Simulation summary

Calculations on Mg2SnSiN4 (space group I-4) (-0.8% uniaxial strain along [001]) with HSE06@PBE yield a calculated band gap of 3.2 eV. With rSCAN, we obtain for NbTaO5 (space group I4mm) a calculated band gap of 1.7 eV. Calculations on Bi2Sr4O (space group I4/mmm) with r2SCANh yield a calculated band gap of 1.7 eV. With RPBE, we obtain for NiFe2Ru (space group P4/mmm) (+1% axial strain in the [001] direction) a calculated band gap of 0.0 eV. With GGA-PBEsol, we obtain for Li2FeTe2 (space group P-4m2) (-1% biaxial strain in the (001) plane) (remark: not the ground state) a calculated band gap of 0.0 eV. With HSE06@PBE, we obtain for GeZrSi2O8 (space group I-4m2) a calculated band gap of 2.8 eV. Calculations on Sb4SeTe5 (space group P1) (biaxially strained by +1% in the (010) plane) with r2SCAN+D3(BJ) yield a calculated band gap of 0.3 eV. With GGA-PBE, we obtain for GaLaB2O6 (space group R3) a calculated band gap of 3.5 eV. Calculations on Ge2CO2 (space group I-4m2) with PBE+D3(BJ) yield a calculated band gap of 1.4 eV. With GGA-PBE, we obtain for Zn2MnLa (space group P4/mmm) (-3% axial strain in the [100] direction) a calculated band gap of 0.0 eV. In the lab, MnCdTe2 (alloy, F-43m) shows a band gap of 2.1 eV (293 K, optical absorption edge). With r²SCAN, we obtain for MnCdTe2 (space group I-42d) (remark: not the ground state) a calculated band gap of 1.1 eV. With GGA-PBEsol, we obtain for Al2ZnCGe (space group P3m1) (under 4 GPa pressure) a calculated band gap of 0.0 eV. Calculations on FeSe (iron selenide) (space group Cmme) (biaxially strained by +1.5% in the (001) plane) with rev-vdW-DF2 yield a calculated band gap of 0.0 eV. Calculations on NbSi4C3Ge2 (space group P3m1) (at 3 GPa) with WC yield a calculated band gap of 0.0 eV. In experiments on CdGa2S4 (I-4), the band gap is 3.44 eV (defect chalcopyrite, 298 K). Calculations on defect chalcopyrite CdGa2S4 (space group I-4) with HSE06@PBE yield a calculated band gap of 3.2 eV. Experimentally, unstrained SiO2 (phase not stated) has a band gap of 9.0 eV (indirect). Calculations on SiO2 (silica) (space group Ama2) (biaxially strained by -2% in the (100) plane) with LDA yield a calculated band gap of 6.4 eV. Calculations on ZnAu2SiH8 (space group P3m1) with LDA yield a calculated band gap of 0.0 eV. With GGA-PBE, we obtain for Ga2Al2GeO8 (space group C2/m) a calculated band gap of 2.8 eV. With HSE06@PBE, we obtain for an ultrathin sheet of CaCl2 (calcium chloride) (uniaxial ΔL/L0 = +1.5% along the in-plane direction orthogonal to a shortest lattice vector) a calculated band gap of 7.6 eV. With HSE06@PBE, we obtain for AsB3O6 (space group C2) a calculated band gap of 6.2 eV. With HSE, we obtain for CaHfS3 (calcium hafnium sulfide) (space group P3m1) (keeping the SrHfS3 lattice) a calculated band gap of 2.0 eV. Calculations on Hf2Pb2N3F3 (space group Pmmm) (under 4 GPa pressure) with GGA-PBE yield a calculated band gap of 0.0 eV. With LAK, we obtain for ZrHf2S5Se (space group P3m1) a calculated band gap of 0.8 eV. Calculations on delafossite LaCuO2 (space group R-3m) with LDA yield a calculated band gap of 2.5 eV. Calculations on an ultrathin sheet of WSSe (uniaxially strained by +0.75% along a shortest lattice vector) with PW91 yield a calculated band gap of 1.8 eV. Calculations on Bi2O2Se (bismuth oxyselenide) (space group I4/mmm) (-0.75% axial strain in the [001] direction) with HSEsol yield a calculated band gap of 1.0 eV. With GW (G₀W₀@PBE), we obtain for rock-salt lithium hydride ((001) biaxial strain, ε∥ = +2%, ε⊥ = 0) a calculated band gap of 4.7 eV. With PBEsol+D3(BJ), we obtain for SrSnSe3 (space group P63mc) a calculated band gap of 0.0 eV. Measurements on GaP0.5As0.5 (alloy, F-43m) find a band gap of 2.05 eV. With GW (G₀W₀@PBE), we obtain for CuAu-ordered Ga2PAs a calculated band gap of 1.3 eV. With GW (G₀W₀@PBE), we obtain for Hf2PbBaO6 (space group Cm) (remark: doubtful: the step to a band edge, which was taken from another method's bands, may not hold here) a calculated band gap of 4.5 eV. Calculations on TiZrSn2O6 (space group Amm2) (keeping the Pb2ZrTiO6 lattice) with GGA-PBEsol yield a calculated band gap of 1.4 eV. Measurements on Si0.5Ge0.5 (alloy, amorphous) find an optical gap of 1.43 eV (film, hydrogenated a-Si,Ge:H, about 50 at.% Ge, magnetron sputtered, Tauc plot). Calculations on SiGe (space group I-4m2) (+2% axial strain in the [110] direction) with GW (G₀W₀@PBE) yield a calculated band gap of 0.8 eV.